{"formula": "Al3PAs2", "sg": "Imm2", "xc": "DFT-PBE", "average volume per atom [Å^3/atom]": 22.6}
{"formula": "Hf₂ZrBa₃O₉", "sg": "P4/mmm", "case": "uniaxially strained by +3% along [001]", "xc": "PET-MAD-S 1.6+D3(BJ) (machine-learned potential)", "average volume per atom [Å^3/atom]": 14.8}
{"formula": "sphalerite-type cuprous fluoride", "xc": "DFT-PBE", "average volume per atom [Å^3/atom]": 14.6}
{"formula": "yttrium niobate (YNbO₄)", "sg": "P4̄m2", "xc": "DFT (LDA)", "average volume per atom [Å^3/atom]": 11.0, "observed": "YNbO4 (C2/c): volume = 12.22 Å³/atom (diffraction)"}
{"formula": "hexagonal GaInO₃", "sg": "P6₃/mmc", "xc": "DFT-PBE", "average volume per atom [Å^3/atom]": 12.0, "observed": "volume = 11.42 Å³/atom (diffraction)"}
{"formula": "InGaAl6N8", "sg": "Pm", "case": "+1.2% uniaxial strain along [010]", "xc": "PET-MAD-S 1.6 (machine-learned potential)", "average volume per atom [Å^3/atom]": 11.2}
{"formula": "AgAuTa₂", "sg": "Pmmm", "xc": "DFT-PBE", "average volume per atom [Å^3/atom]": 17.6}
{"formula": "TiWCN", "sg": "P3̄m1", "case": "(0001) in-plane biaxial strain of +0.75%", "xc": "DFT-PBEsol", "average volume per atom [Å^3/atom]": 10.2}
{"formula": "CrTi₄N₃", "sg": "P6₃/mmc", "xc": "DFT-PBEsol", "average volume per atom [Å^3/atom]": 10.8}
{"formula": "GaAuSeTe", "sg": "R3m", "case": "(0001) in-plane biaxial strain of -0.5%", "xc": "AM05", "average volume per atom [Å^3/atom]": 28.1}
{"formula": "yttrium orthoaluminate (YAlO₃)", "sg": "R3̄c", "xc": "DFT-PBE", "average volume per atom [Å^3/atom]": 10.4, "observed": "YAlO3 (P63/mmc): volume = 12.34 Å³/atom (diffraction)"}
{"formula": "ReZrB₄", "sg": "P6̄m2", "xc": "DFT (LDA)", "average volume per atom [Å^3/atom]": 9.6}